Computed values

crystal	symmetry	system	theory	remark	result	experimental value
Ca2Al3Si	R-3m	(0001) surface	DFT-r2SCAN	-	r2SCAN-calculated energy of nondissociative adsorption of NH₃ -0.87 eV	-
GaZnAsS	Pmn2₁	-	DFT-r2SCAN	-	optical dielectric constant calculated with r2SCAN 7.91	-
ordered Ta₀.₅Nb₀.₅O₂	I4₁	-	DFT-r2SCAN	-	density ρ 7.95 g/cc; E_hull (compound itself excluded from the hull) 37 meV per atom; cohesive energy 7.14 eV atom⁻¹	-
scheelite-type lanthanum arsenate(0 0 1)	-	-	HSE06, as a correction to r²SCAN+rVV10	-	ionisation energy calculated with HSE06 8.25 eV; electron affinity (EA) from the HSE06 hybrid functional 1.93 eV	-
Ce₄AsS₃	I4/mmm	-	r²SCAN+rVV10	80% if the elements aren't told apart	fraction of the Wulff shape covered by the predominant {hkl} family 55 %	-
TiSc₃N₄(2 0 1)	Cmmm	sites: 1	RPA, on RPBE's structures	-	RPA adsorption energy of H 0.44 eV; RPA adsorption energy of N 1.35 eV; E_ads(H) − E_ads(N) (RPA) -0.91 eV	-
lutetium manganite (LuMnO₃)	Pnma	-	r²SCAN+U	-	computed VBM–CBM gap 0.54 eV	LuMnO3 (P63cm): band gap 1.1 eV (single crystal, onset of optical conductivity)
VMnGa5	Cmmm	-	DFT-r2SCAN	-	volume 15.0 Å³/atom	-
InMgLi₂	Fm3̄m	-	DFT-r2SCAN	-	volume 18.6 Å³/atom	-
HoBa₂Cl₇	P2₁/c	-	DFT-HSE06	4f levels left out	computed VBM–CBM gap 6.29 eV	-
InCo₂Y₆	Immm	-	DFT-PBEsol	-	bulk modulus B_0 61 GPa	-
VIn₂Te₄	P3̄m1	-	r²SCAN+rVV10	-	volume 33.1 Å³/atom	-